DFT results

rev-vdW-DF2 predicts that Sn2NF (Pmn21) (-1% uniaxial deformation along [100]) has a longest F–X distance (X = first-shell neighbor) of 2.310 Å and an average lateral strain of 0.231 %. MACE-MPA-0 (machine-learned potential) predicts that CuAlSn2O6 (R3) has a polycrystalline shear modulus in the Voigt-Reuss-Hill approximation of 64.77 GPa, a Young's modulus (Voigt–Reuss–Hill average) of 171.9 GPa, an elastic stiffness constant C11 of 294.9 GPa, an elastic stiffness constant C12 of 151.8 GPa, an elastic stiffness constant C13 of 99.05 GPa and an elastic stiffness constant C33 of 228.6 GPa. PET-OMAD-S (machine-learned potential) predicts that δ-MoN (P63mc) (-1.5% uniaxial deformation along [0001]) has a volume per atom of 10 Å³/atom. When unstrained MoN (P63mc) is measured, the volume is 10.01 Å³/atom (diffraction). optB86b-vdW gives TaNbC2 (Pmm2) (on the lattice of TaNbN2) a near-Fermi-level density of states (DOS, window half-width ≈ 0.2 eV) of 0.709 states/eV per atom and a Fermi-surface average of vF of 4.021 10⁵ m/s. DFT-PBE predicts that VNbO4 (Cmmm) (-1% biaxial strain in the (100) plane) has a near-Fermi-level density of states (DOS, window half-width ≈ 0.2 eV) of 0.534 states/eV per atom, a spin polarization near EF of 82.87 %, a largest atomic spin magnetic moment of 1.549 Bohr magnetons, an energy difference ΔE with respect to the unstrained lattice of 3.704 meV per atom and a half-trace of the in-plane stress tensor (compression negative) of -4.989 GPa. MACE-MPA-0 (machine-learned potential) gives CuF2 (P42/mnm) (-1.2% biaxial strain in the (001) plane) a volume per atom of 12 Å³/atom. Measurements on unstrained CuF2 (P21/c) find a volume of 11.45 Å³/atom (diffraction). GW (G₀W₀@PBE) gives BaHfS3 (P3m1) a calculated direct gap Eg,dir of 2.705 eV. PW91 predicts that VPb3 (Pm-3n) has an enthalpy of formation of 0.5 eV/atom. DFT (r2SCAN) gives HfTiZr2O8 (P-1) (-3% biaxial strain in the (001) plane) a unit-cell parameter a of 4.657 Å, a length of lattice vector b of 5.558 Å, a c of 5.834 Å, a mass density of 6.353 g/cm3, an avg. NN distance rNN of 1.996 Å and a d_min(O–first shell) of 1.955 Å. vdW-DF-C09 gives NbSTe (P-6m2) a near-Fermi-level density of states (DOS, window half-width ≈ 0.2 eV) of 1.196 states/eV per atom. WC predicts that wurtzite CuI (-0.8% uniaxial deformation along [0001]) has a calculated direct gap Eg,dir of 1.186 eV. In experiments on unstrained CuI (F-43m), the band gap is 2.95 eV (298 K). DFT-PBE predicts that Ge2SiC (P3m1) (+3% (0001) biaxial strain, out-of-plane dimension fixed) has an energy difference ΔE with respect to the unstrained lattice of 18.93 meV per atom and a half-trace of the in-plane stress tensor (compression negative) of 5.745 GPa.